Calculated properties

Crystal; Symmetry; System; Method; Remark; Result; lab value
RhTaO4; I41md; temperature: 300; Boltzmann equation in r2SCAN; -; "mean lattice thermal conductivity in r2SCAN at 300 K 14.8 W/(m K); lattice thermal conductivity in its worst direction at 300 K by the Boltzmann equation in r2SCAN 14.68 W/(m K); ratio of the best direction's lattice thermal conductivity to the worst's at 300 K by the Boltzmann equation in r2SCAN 1.02; mean width of the phonons, as a share of their frequency, at 300 K by the Boltzmann equation in r2SCAN 1.04 %; share of the lattice thermal conductivity that is tunnelling between modes at 300 K by the Boltzmann equation in r2SCAN 2.58 %"; -
rhombohedral C2MgSi2; R-3m; temperature: 300; Boltzmann equation in r2SCAN; -; "mean lattice thermal conductivity in r2SCAN at 300 K 53.19 W/(m K); lattice thermal conductivity in its worst direction at 300 K by the Boltzmann equation in r2SCAN 35.67 W/(m K); ratio of the best direction's lattice thermal conductivity to the worst's at 300 K by the Boltzmann equation in r2SCAN 1.74; mean width of the phonons, as a share of their frequency, in r2SCAN at 300 K 0.5 %; share of the lattice thermal conductivity that is tunnelling between modes at 300 K by the Boltzmann equation in r2SCAN 0.00 %"; -
rhombohedral MgO3Pt; R3c; temperature: 300; Boltzmann equation in r2SCAN; -; "mean lattice thermal conductivity in r2SCAN at 300 K 39.6 W/(m K); lattice thermal conductivity in its worst direction at 300 K by the Boltzmann equation in r2SCAN 36.69 W/(m K); ratio of the best direction's lattice thermal conductivity to the worst's at 300 K by the Boltzmann equation in r2SCAN 1.24; mean width of the phonons, as a share of their frequency, at 300 K by the Boltzmann equation in r2SCAN 0.57 %; share of the lattice thermal conductivity that is tunnelling between modes at 300 K by the Boltzmann equation in r2SCAN 0.56 %"; -
orthorhombic BaCd2Sb2; Pnma; temperature: 300; Boltzmann equation in r2SCAN; -; "mean lattice thermal conductivity in r2SCAN at 300 K 0.63 W/(m K); lattice thermal conductivity in its worst direction at 300 K by the Boltzmann equation in r2SCAN 0.45 W/(m K); ratio of the best direction's lattice thermal conductivity to the worst's at 300 K by the Boltzmann equation in r2SCAN 2.08; mean width of the phonons, as a share of their frequency, at 300 K by the Boltzmann equation in r2SCAN 4.33 %; share of the lattice thermal conductivity that is tunnelling between modes at 300 K by the Boltzmann equation in r2SCAN 22.26 %"; -
monoclinic Mg2Nb2O7; C2/c; temperature: 300; Boltzmann equation in r2SCAN; -; "mean lattice thermal conductivity in r2SCAN at 300 K 6.6 W/(m K); lattice thermal conductivity in its worst direction at 300 K by the Boltzmann equation in r2SCAN 6.13 W/(m K); ratio of the best direction's lattice thermal conductivity to the worst's at 300 K by the Boltzmann equation in r2SCAN 1.19; mean width of the phonons, as a share of their frequency, at 300 K by the Boltzmann equation in r2SCAN 1.79 %; share of the lattice thermal conductivity that is tunnelling between modes at 300 K by the Boltzmann equation in r2SCAN 10.15 %"; -
calcite-type aluminum orthoborate; R-3c; temperature: 300; Boltzmann equation in r2SCAN; -; "mean lattice thermal conductivity in r2SCAN at 300 K 44.3 W/(m K); lattice thermal conductivity in its worst direction at 300 K by the Boltzmann equation in r2SCAN 42.53 W/(m K); ratio of the best direction's lattice thermal conductivity to the worst's at 300 K by the Boltzmann equation in r2SCAN 1.06; mean width of the phonons, as a share of their frequency, at 300 K by the Boltzmann equation in r2SCAN 0.55 %; share of the lattice thermal conductivity that is tunnelling between modes at 300 K by the Boltzmann equation in r2SCAN 1.03 %"; -
GaAlN2; I-42d; temperature: 300; Boltzmann equation in r2SCAN; -; "mean lattice thermal conductivity in r2SCAN at 300 K 101.0 W/(m K); lattice thermal conductivity in its worst direction at 300 K by the Boltzmann equation in r2SCAN 98.31 W/(m K); ratio of the best direction's lattice thermal conductivity to the worst's at 300 K by the Boltzmann equation in r2SCAN 1.08; mean width of the phonons, as a share of their frequency, at 300 K by the Boltzmann equation in r2SCAN 0.31 %; share of the lattice thermal conductivity that is tunnelling between modes at 300 K by the Boltzmann equation in r2SCAN 0.34 %"; -
2H-LiNbSe2; P63/mmc; temperature: 300; Boltzmann equation in r2SCAN; -; "mean lattice thermal conductivity in r2SCAN at 300 K 8.9 W/(m K); lattice thermal conductivity in its worst direction at 300 K by the Boltzmann equation in r2SCAN 2.44 W/(m K); ratio of the best direction's lattice thermal conductivity to the worst's at 300 K by the Boltzmann equation in r2SCAN 5.00; mean width of the phonons, as a share of their frequency, at 300 K by the Boltzmann equation in r2SCAN 2.13 %; share of the lattice thermal conductivity that is tunnelling between modes at 300 K by the Boltzmann equation in r2SCAN 1.09 %"; -
PdGe2O6; P-31m; temperature: 300; Boltzmann equation in r2SCAN; -; "mean lattice thermal conductivity in r2SCAN at 300 K 37.7 W/(m K); lattice thermal conductivity in its worst direction at 300 K by the Boltzmann equation in r2SCAN 36.82 W/(m K); ratio of the best direction's lattice thermal conductivity to the worst's at 300 K by the Boltzmann equation in r2SCAN 1.07; mean width of the phonons, as a share of their frequency, at 300 K by the Boltzmann equation in r2SCAN 0.72 %; share of the lattice thermal conductivity that is tunnelling between modes at 300 K by the Boltzmann equation in r2SCAN 1.01 %"; -
monoclinic AlMoO4; C2/m; temperature: 300; Boltzmann equation in r2SCAN; -; "mean lattice thermal conductivity in r2SCAN at 300 K 26.2 W/(m K); lattice thermal conductivity in its worst direction at 300 K by the Boltzmann equation in r2SCAN 16.01 W/(m K); ratio of the best direction's lattice thermal conductivity to the worst's at 300 K by the Boltzmann equation in r2SCAN 2.23; mean width of the phonons, as a share of their frequency, at 300 K by the Boltzmann equation in r2SCAN 1.08 %; share of the lattice thermal conductivity that is tunnelling between modes at 300 K by the Boltzmann equation in r2SCAN 2.41 %"; -
tetragonal Co4CuGe5Nb3Ti2; I-4m2; temperature: 300; Boltzmann equation in r2SCAN; -; "mean lattice thermal conductivity in r2SCAN at 300 K 19.0 W/(m K); lattice thermal conductivity in its worst direction at 300 K by the Boltzmann equation in r2SCAN 12.81 W/(m K); ratio of the best direction's lattice thermal conductivity to the worst's at 300 K by the Boltzmann equation in r2SCAN 1.73; mean width of the phonons, as a share of their frequency, at 300 K by the Boltzmann equation in r2SCAN 0.37 %; share of the lattice thermal conductivity that is tunnelling between modes at 300 K by the Boltzmann equation in r2SCAN 1.60 %"; -
rhombohedral Be4Te5Zn; R3m; temperature: 300; Boltzmann equation in r2SCAN; -; "mean lattice thermal conductivity in r2SCAN at 300 K 22.1 W/(m K); lattice thermal conductivity in its worst direction at 300 K by the Boltzmann equation in r2SCAN 12.48 W/(m K); ratio of the best direction's lattice thermal conductivity to the worst's at 300 K by the Boltzmann equation in r2SCAN 2.16; mean width of the phonons, as a share of their frequency, at 300 K by the Boltzmann equation in r2SCAN 0.48 %; share of the lattice thermal conductivity that is tunnelling between modes at 300 K by the Boltzmann equation in r2SCAN 1.16 %"; -
tetragonal Ru4Sn2TaY; P4/mmm; temperature: 300; Boltzmann equation in r2SCAN; without scattering by electrons; "mean lattice thermal conductivity in r2SCAN at 300 K 12.3 W/(m K); lattice thermal conductivity in its worst direction at 300 K by the Boltzmann equation in r2SCAN 10.46 W/(m K); ratio of the best direction's lattice thermal conductivity to the worst's at 300 K by the Boltzmann equation in r2SCAN 1.26"; -
KSrGeNbO6; F-43m; temperature: 300; Boltzmann equation in r2SCAN; -; "mean lattice thermal conductivity in r2SCAN at 300 K 8.9 W/(m K); lattice thermal conductivity in its worst direction at 300 K by the Boltzmann equation in r2SCAN 8.94 W/(m K); ratio of the best direction's lattice thermal conductivity to the worst's at 300 K by the Boltzmann equation in r2SCAN 1.00; mean width of the phonons, as a share of their frequency, at 300 K by the Boltzmann equation in r2SCAN 1.90 %; share of the lattice thermal conductivity that is tunnelling between modes at 300 K by the Boltzmann equation in r2SCAN 7.00 %"; -
cubic AsSc3Se3; Pm-3m; temperature: 300; Boltzmann equation in r2SCAN; without scattering by electrons; "mean lattice thermal conductivity in r2SCAN at 300 K 8.92 W/(m K); lattice thermal conductivity in its worst direction at 300 K by the Boltzmann equation in r2SCAN 8.92 W/(m K); ratio of the best direction's lattice thermal conductivity to the worst's at 300 K by the Boltzmann equation in r2SCAN 1.00"; -
orthorhombic CHf3O4; Cmcm; temperature: 300; Boltzmann equation in r2SCAN; -; "mean lattice thermal conductivity in r2SCAN at 300 K 14.3 W/(m K); lattice thermal conductivity in its worst direction at 300 K by the Boltzmann equation in r2SCAN 12.06 W/(m K); ratio of the best direction's lattice thermal conductivity to the worst's at 300 K by the Boltzmann equation in r2SCAN 1.30; mean width of the phonons, as a share of their frequency, at 300 K by the Boltzmann equation in r2SCAN 1.30 %; share of the lattice thermal conductivity that is tunnelling between modes at 300 K by the Boltzmann equation in r2SCAN 2.00 %"; -
monoclinic MoO6Y2; -; temperature: 300; Boltzmann equation in r2SCAN; -; "mean lattice thermal conductivity in r2SCAN at 300 K 3.03 W/(m K); lattice thermal conductivity in its worst direction at 300 K by the Boltzmann equation in r2SCAN 2.60 W/(m K); ratio of the best direction's lattice thermal conductivity to the worst's at 300 K by the Boltzmann equation in r2SCAN 1.42; mean width of the phonons, as a share of their frequency, in r2SCAN at 300 K 2.4 %; share of the lattice thermal conductivity that is tunnelling between modes at 300 K by the Boltzmann equation in r2SCAN 20.00 %"; -
phenacite (beryllium silicate); -; temperature: 300; Boltzmann equation in r2SCAN; -; "mean lattice thermal conductivity in r2SCAN at 300 K 60.6 W/(m K); lattice thermal conductivity in its worst direction at 300 K by the Boltzmann equation in r2SCAN 50.35 W/(m K); ratio of the best direction's lattice thermal conductivity to the worst's at 300 K by the Boltzmann equation in r2SCAN 1.61; mean width of the phonons, as a share of their frequency, at 300 K by the Boltzmann equation in r2SCAN 0.31 %; share of the lattice thermal conductivity that is tunnelling between modes at 300 K by the Boltzmann equation in r2SCAN 1.41 %"; -
WZ aluminum arsenide; -; temperature: 300; Boltzmann equation in r2SCAN; -; "mean lattice thermal conductivity in r2SCAN at 300 K 85.5 W/(m K); lattice thermal conductivity in its worst direction at 300 K by the Boltzmann equation in r2SCAN 84.50 W/(m K); ratio of the best direction's lattice thermal conductivity to the worst's at 300 K by the Boltzmann equation in r2SCAN 1.02; mean width of the phonons, as a share of their frequency, at 300 K by the Boltzmann equation in r2SCAN 0.29 %; share of the lattice thermal conductivity that is tunnelling between modes at 300 K by the Boltzmann equation in r2SCAN 0.03 %"; AlAs (zincblende, F-43m): thermal conductivity = 0.91 W/(cm K) (300 K)
rhombohedral AlF6In; R-3; temperature: 300; Boltzmann equation in r2SCAN; -; "mean lattice thermal conductivity in r2SCAN at 300 K 6.2 W/(m K); lattice thermal conductivity in its worst direction at 300 K by the Boltzmann equation in r2SCAN 5.35 W/(m K); ratio of the best direction's lattice thermal conductivity to the worst's at 300 K by the Boltzmann equation in r2SCAN 1.45; mean width of the phonons, as a share of their frequency, at 300 K by the Boltzmann equation in r2SCAN 2.48 %; share of the lattice thermal conductivity that is tunnelling between modes at 300 K by the Boltzmann equation in r2SCAN 4.97 %"; -
tetragonal Al3CuSb2Te2; P-4m2; temperature: 300; Boltzmann equation in r2SCAN; -; "mean lattice thermal conductivity in r2SCAN at 300 K 14.9 W/(m K); lattice thermal conductivity in its worst direction at 300 K by the Boltzmann equation in r2SCAN 10.54 W/(m K); ratio of the best direction's lattice thermal conductivity to the worst's at 300 K by the Boltzmann equation in r2SCAN 1.62; mean width of the phonons, as a share of their frequency, at 300 K by the Boltzmann equation in r2SCAN 0.76 %; share of the lattice thermal conductivity that is tunnelling between modes at 300 K by the Boltzmann equation in r2SCAN 0.41 %"; -
monoclinic gadolinium pyrosilicate; C2/m; temperature: 300; Boltzmann equation in r2SCAN; without scattering by spins; "mean lattice thermal conductivity in r2SCAN at 300 K 6.2 W/(m K); lattice thermal conductivity in its worst direction at 300 K by the Boltzmann equation in r2SCAN 4.20 W/(m K); ratio of the best direction's lattice thermal conductivity to the worst's at 300 K by the Boltzmann equation in r2SCAN 2.00"; -
CaScAsSe; R3m; temperature: 300; Boltzmann equation in r2SCAN; -; "mean lattice thermal conductivity in r2SCAN at 300 K 8.7 W/(m K); lattice thermal conductivity in its worst direction at 300 K by the Boltzmann equation in r2SCAN 7.86 W/(m K); ratio of the best direction's lattice thermal conductivity to the worst's at 300 K by the Boltzmann equation in r2SCAN 1.16; mean width of the phonons, as a share of their frequency, at 300 K by the Boltzmann equation in r2SCAN 0.91 %; share of the lattice thermal conductivity that is tunnelling between modes at 300 K by the Boltzmann equation in r2SCAN 1.25 %"; -
InGa3N4; I-42m; temperature: 300; Boltzmann equation in r2SCAN; -; "mean lattice thermal conductivity in r2SCAN at 300 K 84.2 W/(m K); lattice thermal conductivity in its worst direction at 300 K by the Boltzmann equation in r2SCAN 81.87 W/(m K); ratio of the best direction's lattice thermal conductivity to the worst's at 300 K by the Boltzmann equation in r2SCAN 1.04; mean width of the phonons, as a share of their frequency, at 300 K by the Boltzmann equation in r2SCAN 0.20 %; share of the lattice thermal conductivity that is tunnelling between modes at 300 K by the Boltzmann equation in r2SCAN 0.00 %"; In0.25Ga0.75N (alloy, P63mc): thermal conductivity = 2.8 W/(m K) (film, 608 nm, 295 K, time-domain thermoreflectance)
hexagonal BCNa; P63/mmc; temperature: 300; Boltzmann equation in r2SCAN; -; "mean lattice thermal conductivity in r2SCAN at 300 K 85.2 W/(m K); lattice thermal conductivity in its worst direction at 300 K by the Boltzmann equation in r2SCAN 26.55 W/(m K); ratio of the best direction's lattice thermal conductivity to the worst's at 300 K by the Boltzmann equation in r2SCAN 4.31; mean width of the phonons, as a share of their frequency, at 300 K by the Boltzmann equation in r2SCAN 0.58 %; share of the lattice thermal conductivity that is tunnelling between modes at 300 K by the Boltzmann equation in r2SCAN 0.15 %"; -
rhombohedral MoN4WZn; R3m; temperature: 300; Boltzmann equation in r2SCAN; -; "mean lattice thermal conductivity in r2SCAN at 300 K 18.8 W/(m K); lattice thermal conductivity in its worst direction at 300 K by the Boltzmann equation in r2SCAN 5.16 W/(m K); ratio of the best direction's lattice thermal conductivity to the worst's at 300 K by the Boltzmann equation in r2SCAN 4.98; mean width of the phonons, as a share of their frequency, at 300 K by the Boltzmann equation in r2SCAN 0.82 %; share of the lattice thermal conductivity that is tunnelling between modes at 300 K by the Boltzmann equation in r2SCAN 0.61 %"; -
Cs3KRe2N6; Cmc21; temperature: 300; Boltzmann equation in r2SCAN; -; "mean lattice thermal conductivity in r2SCAN at 300 K 1 W/(m K); lattice thermal conductivity in its worst direction at 300 K by the Boltzmann equation in r2SCAN 0.60 W/(m K); ratio of the best direction's lattice thermal conductivity to the worst's at 300 K by the Boltzmann equation in r2SCAN 2.93; mean width of the phonons, as a share of their frequency, at 300 K by the Boltzmann equation in r2SCAN 3.85 %; share of the lattice thermal conductivity that is tunnelling between modes at 300 K by the Boltzmann equation in r2SCAN 15.90 %"; -
tetragonal O3PdZn2; P-4m2; temperature: 300; Boltzmann equation in r2SCAN; -; "mean lattice thermal conductivity in r2SCAN at 300 K 28.0 W/(m K); lattice thermal conductivity in its worst direction at 300 K by the Boltzmann equation in r2SCAN 18.46 W/(m K); ratio of the best direction's lattice thermal conductivity to the worst's at 300 K by the Boltzmann equation in r2SCAN 1.78; mean width of the phonons, as a share of their frequency, at 300 K by the Boltzmann equation in r2SCAN 0.65 %; share of the lattice thermal conductivity that is tunnelling between modes at 300 K by the Boltzmann equation in r2SCAN 0.77 %"; -
monoclinic yttrium oxyfluoride; P21/m; temperature: 300; Boltzmann equation in r2SCAN; -; "mean lattice thermal conductivity in r2SCAN at 300 K 11.2 W/(m K); lattice thermal conductivity in its worst direction at 300 K by the Boltzmann equation in r2SCAN 8.71 W/(m K); ratio of the best direction's lattice thermal conductivity to the worst's at 300 K by the Boltzmann equation in r2SCAN 1.52; mean width of the phonons, as a share of their frequency, at 300 K by the Boltzmann equation in r2SCAN 2.00 %; share of the lattice thermal conductivity that is tunnelling between modes at 300 K by the Boltzmann equation in r2SCAN 2.00 %"; -
tetragonal Ag2GaO12Te2YZn2; I41/acd; temperature: 300; Boltzmann equation in r2SCAN; -; "mean lattice thermal conductivity in r2SCAN at 300 K 2.1 W/(m K); lattice thermal conductivity in its worst direction at 300 K by the Boltzmann equation in r2SCAN 1.79 W/(m K); ratio of the best direction's lattice thermal conductivity to the worst's at 300 K by the Boltzmann equation in r2SCAN 1.25; mean width of the phonons, as a share of their frequency, in r2SCAN at 300 K 2.9 %; share of the lattice thermal conductivity that is tunnelling between modes at 300 K by the Boltzmann equation in r2SCAN 26.28 %"; -
monoclinic CaO4SrZn2; P21/c; temperature: 300; Boltzmann equation in r2SCAN; -; "mean lattice thermal conductivity in r2SCAN at 300 K 2.69 W/(m K); lattice thermal conductivity in its worst direction at 300 K by the Boltzmann equation in r2SCAN 2.25 W/(m K); ratio of the best direction's lattice thermal conductivity to the worst's at 300 K by the Boltzmann equation in r2SCAN 1.46; mean width of the phonons, as a share of their frequency, in r2SCAN at 300 K 3.6 %; share of the lattice thermal conductivity that is tunnelling between modes at 300 K by the Boltzmann equation in r2SCAN 22.49 %"; -
monoclinic C6Cs3K3Pd2Pt; C2; temperature: 300; Boltzmann equation in r2SCAN; -; "mean lattice thermal conductivity in r2SCAN at 300 K 1.76 W/(m K); lattice thermal conductivity in its worst direction at 300 K by the Boltzmann equation in r2SCAN 0.48 W/(m K); ratio of the best direction's lattice thermal conductivity to the worst's at 300 K by the Boltzmann equation in r2SCAN 5.23; mean width of the phonons, as a share of their frequency, at 300 K by the Boltzmann equation in r2SCAN 4.37 %; share of the lattice thermal conductivity that is tunnelling between modes at 300 K by the Boltzmann equation in r2SCAN 34.23 %"; -